Simulation summary

[DFT (PBEsol)] NiPdSi2O8 in Imm2 (remark: doubtful: the average over energy may be far from the value at the Fermi level itself, and can even change the other way): density of states within about 0.4 eV of the Fermi level = 0.311 states/eV per atom
[evGW0@r2SCAN] cubic perovskite CsCdF3 in Pm-3m: onset of strong absorption (10 per μm) = 8.614 eV, reflectance at 589 nm = 3.910 %, refractive index at 589 nm = 1.493, extinction coefficient at 589 nm = 0.000, refractive index at 193 nm = 1.588, extinction coefficient at 193 nm = 0.000
[DFT (PBEsol)] barium fluoride (BaF2) in P4/nmm, no. 129, -1.5% uniaxial strain along [110]: calculated smallest direct gap = 6.378 eV; vs experiment: unstrained BaF2 (Fm-3m): smallest direct gap 11.0 eV (far-UV reflectance)
[DFT (PBEsol)] Ge2S3Te, ultrathin sheet, -1.6% biaxial strain in its plane: density of states within about 0.2 eV of the Fermi level = 0.278 states/eV per atom, mean in-plane stress, positive in tension = -1.835 N/m
[DFT-LDA] zincblende GeSi in F-43m, no. 216, -1% uniaxial strain along [001]: volume = 20.8 Å³/atom
[DFT (PBEsol)] GaIr2Ti in Fm-3m, no. 225, on the lattice of Ir2ZnGa: mean distance to the nearest neighbour = 2.601 Å, mean distance from the Ti site to its 8 nearest neighbours = 2.601 Å
[r2SCAN meta-GGA] Co4ZnSi3 in R3, -2.4% biaxial strain in the (0001) plane: lattice constant a = 6.080 Å, lattice constant c = 7.986 Å, density = 7.510 g/cm³, mean distance to the nearest neighbour = 2.254 Å, shortest distance from Zn to its first shell of neighbours = 2.390 Å, longest distance from Zn to its first shell of neighbours = 2.708 Å
[BLYP] GeSi2Sn in C2/m, no. 12 (remark: doubtful: a label or description may not fit the structure that was computed): calculated band gap = 0.00 eV
[GW (G0W0 from PBE)] Ba3Bi4Sc2 in C2/m, no. 12, +1.5% biaxial strain in the (100) plane: calculated band gap = 1.07 eV
[r2SCAN meta-GGA] RbAlP in C2/m: calculated band gap = 0.90 eV
[r2SCAN meta-GGA] Al2Co2PtTi in Amm2, no. 38: density = 8.738 g/cm³, mean distance to the nearest neighbour = 2.527 Å, lattice constant a = 3.010 Å, lattice constant b = 4.179 Å, lattice constant c = 12.53 Å, mean distance from the Pt site to its 8 nearest neighbours = 2.614 Å
[PET-OMat-S (machine-learned potential)] Al4Hf5 in P63/mcm, no. 193: volume = 19.4 Å³/atom
[DFT (PBEsol)] NiCr2SnO6 in R3: formation energy = -1.63 eV/atom
[PBEsol+D3] Cd4O5Zn in R3m, no. 160, at 2 GPa: volume = 14.7 Å³/atom
[rVV10] C5H5Br5 in P21/c, no. 14 (remark: without LO-TO splitting): highest zone-center phonon frequency = 3068 cm-1
[optB88-vdW] Ge6Se3SnTe4 in R3m, no. 160, +1.5% biaxial strain in the (0001) plane, other dimensions held: calculated smallest direct gap = 0.564 eV
[r2SCAN-L] C54 titanium digermanide in Fddd, no. 70: volume = 16.0 Å³/atom; vs experiment: volume 15.97 Å³/atom (diffraction)
[r2SCAN+D3(BJ)] zirconium trisulfide (ZrS3) in Cmcm, no. 63 (remark: doubtful): hole mass (harmonic mean over directions) = 1.248 m_e; vs experiment: ZrS3 (P21/m): hole mass 0.49 m_e (along a, nano-ARPES)
[HSE06 hybrid DFT] BaO6RhS in P312, no. 149, +1.5% shear strain between [0001] and [11-20]: net magnetic moment = 0.11 μB/atom
[HSE06+D3] C14H14Cl2N2OHg in P-1, no. 2, on the lattice of C14H14Cl2N2OZn: calculated smallest direct gap = 2.879 eV
[LDA (VWN)] double perovskite barium iron molybdate in Fm-3m, no. 225: density of states within about 0.2 eV of the Fermi level = 0.195 states/eV per atom, spin polarisation near the Fermi level = -99.97 %, largest spin moment on one atom = 3.643 μB; vs experiment: ordered moment 4.1 μB (for Fe, 10 K, neutron powder diffraction)
[LDA (VWN)] tin monoxide (SnO) in Pmn21, no. 31, -0.5% biaxial strain in the (100) plane: calculated band gap = 1.32 eV; vs experiment: unstrained SnO (P4/nmm): band gap 0.7 eV
[r2SCAN meta-GGA] Zr3FeCu in Fmmm: volume = 18.4 Å³/atom
[r2SCAN meta-GGA] AgCo3Ir2 in P3m1, no. 156: formation energy = 0.13 eV/atom
[SevenNet-0 (machine-learned potential)] Sr2ZrHfO6 in P21/c (remark: without LO-TO splitting): highest zone-center phonon frequency = 765 cm-1
[MACE-MPA-0 (machine-learned potential)] HfTiN2H2 in P4mm: elastic constant C11 = 114.9 GPa, elastic constant C12 = 242.6 GPa, elastic constant C13 = 15.31 GPa, elastic constant C33 = 177.1 GPa, elastic constant C44 = -70.41 GPa
[MACE-MPA-0 (machine-learned potential)] Al5InRb4 in Imm2, no. 44, +2% biaxial strain in the (001) plane: energy relative to the unstrained cell = 3.069 meV/atom, mean in-plane stress, positive in tension = 0.705 GPa
[HSE06 hybrid DFT] Cu3Mo2Pt6W in Cmmm, no. 65, +1% biaxial strain in the (001) plane: density of states within about 0.4 eV of the Fermi level = 0.391 states/eV per atom
[r2SCAN meta-GGA] CaFeRaS6Sr in F-43m, no. 216: density = 4.175 g/cm³, mean distance to the nearest neighbour = 2.555 Å, lattice constant a = 9.857 Å, mean distance from the S site to its first shell of neighbours = 2.273 Å
[HISS] Au3Mn2Ni3 in Pmmm, no. 47 (remark: doubtful: it relaxed to a cell whose proportions differ from the given one's by over 8%): net magnetic moment = 1.53 μB/atom
[DFT (PBEsol)] Sc4Te3Se in Cmmm, +1.2% uniaxial strain along [100]: volume = 23.3 Å³/atom
[MACE-MPA-0 (machine-learned potential)] MnHg3Se4 in P-43m, +0.5% biaxial strain in the (111) plane: volume = 29.8 Å³/atom